{"compound": "Ti2ReNi", "space_group": "Fm-3m, No. 225", "method": "r2SCAN", "mean atomic volume [Å3/atom]": 14}
{"compound": "ThSnBr6", "space_group": "P-1", "method": "r2SCAN+rVV10", "mean atomic volume [Å3/atom]": 31}
{"compound": "KZn2PS", "space_group": "I4mm, No. 107", "method": "G0W0 from r2SCAN, before the exciton", "theoretical G₀W₀ quasiparticle gap (excitonic effects neglected) [eV]": 3.15}
{"compound": "Na2TiO3", "space_group": "Cmc21, No. 36", "method": "r2SCAN", "mean atomic volume [Å3/atom]": 14}
{"compound": "BaFe2O4", "space_group": "C2", "method": "r2SCAN+U", "mean atomic volume [Å3/atom]": 16, "experiment": "BaFe2O4 (Cmc21): volume = 15.40 Å³/atom (diffraction)"}
{"compound": "rhenium dioxide", "space_group": "P21/c, No. 14", "system": "non-spin-polarized", "method": "r2SCAN", "mean atomic volume [Å3/atom]": 10, "experiment": "ReO2 (Pbcn): volume = 10.41 Å³/atom (diffraction)"}
{"compound": "B2 AuZn", "method": "r2SCAN", "ρ_calc [g/cc]": 13.96, "E_coh per atom [eV per atom]": 2.67, "density of states at the Fermi energy [per eV per atom]": 0.23}
{"compound": "Ba2NiRuO6", "space_group": "Fm-3m, No. 225", "method": "r2SCAN", "net spin moment [Bohr magnetons per atom]": 0.4}
{"compound": "HfGeTe3", "space_group": "C2/m, No. 12", "method": "r2SCAN+rVV10", "mean atomic volume [Å3/atom]": 30}
{"compound": "RbAgSe", "space_group": "P63/mmc", "method": "DD-RSH-CAM with spin-orbit coupling", "theoretical band gap [eV]": 1.6}
{"compound": "LaYB8", "space_group": "Cmmm", "method": "PBE", "rigidity modulus [GPa]": 149, "tensile modulus [GPa]": 348}
{"compound": "Li4Mo5F19", "space_group": "C2/m", "method": "r2SCAN+U", "heat of formation [eV per atom]": -2.9}
{"compound": "sinhalite (MgAlBO4)", "method": "PBE0", "heat of formation [eV per atom]": -2.9}
{"compound": "Mn3Fe2F12", "space_group": "P2", "method": "r2SCAN+U", "heat of formation [eV per atom]": -2.8}
{"compound": "ThFe2P2", "space_group": "I4/mmm, No. 139", "method": "r2SCAN+rVV10", "ρ_calc [g/cc]": 8.90, "energy relative to competing phases [meV per atom]": 29, "E_coh per atom [eV per atom]": 5.54, "density of states at the Fermi energy [per eV per atom]": 0.39}
{"compound": "Tl2Te3", "space_group": "C2/c", "method": "r2SCAN", "theoretical band gap [eV]": 0.9, "experiment": "band gap = 0.7 eV (single crystal, conductivity and Hall effect)"}